Computed values

1. monoclinic K<sub>2</sub>CaCd<sub>2</sub>Te<sub>4</sub> in C2/m, no. 12: MACE-MPA-0 (machine-learned potential) atomic volume 36.5 Å³ per atom
2. Ni5Ag in P4/mmm: BLYP atomic volume 12.8 Å³ per atom
3. Ti6Si2As in P-62m: OFR2 atomic volume 15.6 Å³ per atom
4. L21 Co<sub>2</sub>MnGa, (111) plane strained biaxially by +2%: PET-OMat-S (machine-learned potential) atomic volume 11.9 Å³ per atom
5. tetragonal ScAg<sub>2</sub>Si<sub>2</sub> in I4/mmm, no. 139: r²SCAN atomic volume 17.4 Å³ per atom
6. monoclinic magnesium tetraphosphide (MgP<sub>4</sub>) in P2<sub>1</sub>/c, no. 14: AM05 atomic volume 19.4 Å³ per atom; vs measured: volume 19.46 Å³/atom (diffraction)
7. HfZrNb2Ge2 in I4mm: r2SCAN+SOC atomic volume 18.4 Å³ per atom
8. Rb2AgAlBr6 in Fm-3m: SevenNet-l3i5 (machine-learned potential) atomic volume 31.7 Å³ per atom